With r2SCAN+rVV10, we obtain for K2MnSe3 in C2/c a saturation magnetisation μ_0M_s of 0.21 T and a degree of spin polarisation at the Fermi energy of 96 %.
With r2SCAN, we obtain for UAmS3 in Pnma a saturation magnetisation μ_0M_s of 0.91 T and a degree of spin polarisation at the Fermi energy of 100 %.
Calculations on CrFeCoSi in F-43m with r2SCAN yield a saturation magnetisation μ_0M_s of 0.81 T and a degree of spin polarisation at the Fermi energy of 100 %. Measurements on CrFeCoSi (alloy, Fm-3m) find a saturation moment per atom of 0.705 μB (saturation magnetization).
With r2SCAN+rVV10, we obtain for K2AgEuCl6 in R-3m a saturation magnetisation μ_0M_s of 0.23 T and a degree of spin polarisation at the Fermi energy of 100 %.